Ta3Pd3Te14 (P21/m): theory against experiment

Band gap: calculated: r2SCAN+rVV10 0.00 eV; HSE06 0.00 eV | experiment: 0 eV (monoclinic layered, PdTe2 chains, metallic, no gap)